According to r²SCAN, a sheet of WS2 (+1.5% biaxial strain in its plane) has a computed minimum vertical band gap of 1.728 eV. At the r²SCAN level, WMoN [#160] shows a computed energy gap of 0.00 eV. At the PET-OMat-S (machine-learned potential) level, orthorhombic Ti$_{3}$Sn (uniaxial [010] strain of +1%) shows a volume per atom of 18.1 Å³ per atom. According to LDA, body-centered tetragonal In has a N(E) within ~0.2 eV of E$_{F}$ of 0.430 states/eV per atom, an average v$_{F}$ of 15.42 10⁵ m/s, a single-crystal elastic constant C11 of 57.80 GPa, a single-crystal elastic constant C12 of 43.67 GPa, a single-crystal elastic constant C13 of 47.53 GPa and a single-crystal elastic constant C33 of 52.95 GPa. As measured, In (I4/mmm) has a C11 of 45.4 GPa (body-centered tetragonal, single crystal, 298 K, adiabatic), a C12 of 40 GPa (single crystal), a C13 of 41.51 GPa (tetragonal, single crystal, 300 K, adiabatic) and a C33 of 44.4 GPa (single crystal, 293 K). According to vdW-DF-cx, Pt$_{5}$SbPb [#123] has a N(E) within ~0.2 eV of E$_{F}$ of 0.658 states/eV per atom. According to LDA, CoAg [#156] (nonmagnetic calculation) has a N(E) within ~0.2 eV of E$_{F}$ of 1.879 states/eV per atom and an average v$_{F}$ of 1.636 10⁵ m/s. At the MACE-MPA-0+D3(BJ) (machine-learned potential) level, InGa$_{2}$AlO$_{6}$ [#8] (at 6 gigapascals) shows a volume per atom of 10.3 Å³ per atom. At the rev-vdW-DF2 level, PtMoSe$_{4}$ [#156] shows a volume per atom of 21.4 Å³ per atom. According to GGA-PBEsol, InLa [#221] (using the ThLa cell parameters) has a single-crystal elastic constant C44 of 32.54 GPa, a ν$_{VRH}$ of 0.291, a v$_{L}$ (polycrystal) of 3.121 km/s, a polycrystalline shear wave velocity of 1.695 km/s and a Θ$_{D}$ (elastic) of 177.7 K. At the PET-OMAD-S+D3(BJ) (machine-learned potential) level, KTaS$_{3}$ [#161] (remark: doubtful) shows a volume per atom of 21.4 Å³ per atom. At the GGA-PBEsol level, Na$_{2}$SO$_{4}$-V shows a maximum first-shell bond length around oxygen of 1.494 angstrom. At the PW91 level, Mg$_{2}$Pd [#180] (remark: doubtful: it includes the strain energy of another functional's geometry) shows an enthalpy of formation of -0.55 eV atom⁻¹. At the GFN1-xTB (tight binding) level, SiGe$_{7}$ [#25] ([100]–[010] shear strain: +1.5%) shows a lowest ω$_{opt}$(Γ) (< 0 if imaginary) of 60.41 cm⁻¹. According to GGA-PBE, HfZrTi$_{2}$O$_{8}$ [#6] ((001)-plane biaxial strain: -0.8%) has a volume per atom of 19.1 Å³ per atom. According to GGA-PBEsol, MnCoNi$_{6}$ [#123] has a N(E) within ~0.2 eV of E$_{F}$ of 1.164 states/eV per atom, a spin polarization near the Fermi level of -59.94 % and a maximum local spin moment of 3.120 μB. At the rSCAN level, InGaPSb [#156] ((0001)-plane biaxial strain: -2.4%) shows a computed minimum vertical band gap of 0.196 eV. At the PET-OMat-S (machine-learned potential) level, CdCu$_{3}$O$_{4}$ [#6] shows a modulus of rigidity (Hill average) of 18.72 GPa, a modulus of elasticity (Hill average) of 52.73 GPa, a ν$_{VRH}$ of 0.408, a v$_{L}$ (polycrystal) of 4.457 km/s, a polycrystalline shear wave velocity of 1.754 km/s and a Θ$_{D}$ (elastic) of 254.8 K. At the PBE+D3(BJ) level, VPt$_{3}$Se$_{8}$ [#164] (uniaxial [1-100] strain of -1%) shows a magnetic moment of 0.14 Bohr magnetons per atom. According to r2SCAN+rVV10, TlBiMo2O6 [Pmm2] (-1.5% biaxial strain in the (100) plane) has a volume per atom of 12.8 Å³ per atom. According to GGA-PBE, HfCoB2 [I-4m2] has a computed energy gap of 0.00 eV. According to AM05, Zn$_{2}$GeHfO$_{6}$ [#146] has a computed energy gap of 2.82 eV. According to r2SCAN+rVV10, W$_{2}$SeTe$_{3}$ [#6] (uniaxial [010] strain of +3%) has a N(E) within ~0.4 eV of E$_{F}$ of 0.235 states/eV per atom. At the MACE-MPA-0 (machine-learned potential) level, ZrTi3O8 [P2/m] shows a volume per atom of 11.3 Å³ per atom. At the GGA-PBEsol level, Y$_{2}$NiAlO$_{6}$ [#148] ((0001)-plane biaxial strain: -2%) shows a perpendicular strain ε$_{⊥}$ along the (0001) normal of 1.654 %. At the LDA level, InAl2 [P-3m1] shows a computed energy gap of 0.00 eV. According to r²SCAN, LuCo$_{6}$Ge$_{6}$ [#191] has a volume per atom of 13.1 Å³ per atom. According to PET-OMat-S (machine-learned potential), InBi [#166] has a volume per atom of 30.5 Å³ per atom. Experiment gives InBi (P4/nmm) a volume of 29.88 Å³/atom (diffraction). At the SevenNet-l3i5 (machine-learned potential) level, stishovite (SiO$_{2}$) [#136] ([001]–[110] shear strain: +4.5%) shows an energy relative to the unstrained structure of 9.689 meV per atom and a τ$_{shear}$ of 8.555 GPa. According to GGA-PBEsol, Au$_{3}$Ag$_{5}$ [#6] has a length of lattice vector a of 6.855 angstrom, a length of lattice vector b of 2.852 angstrom, a unit-cell parameter c of 6.873 angstrom, a volumetric mass density of 13.99 g/cm³, an average nearest-neighbor distance ⟨d$_{NN}$⟩ of 2.852 angstrom and an angle β between the conventional lattice vectors a and c of 93.08 deg. At the GGA-PBE level, HgSe$_{2}$ [#205] (remark: without LO-TO splitting) shows a highest-frequency Γ mode without LO–TO splitting of 252 cm⁻¹. At the GGA-PBE level, villiaumite (NaF) ((111)-plane biaxial strain: -2%) shows an energy relative to the unstrained structure of 3.602 meV per atom and an average of the two in-plane principal stresses (tension taken as positive) of -1.939 GPa. At the GGA-PBE level, Lu2Ge2O5 [P-3m1] (remark: doubtful: it includes the strain energy of another functional's geometry) shows an enthalpy of formation of -2.10 eV atom⁻¹.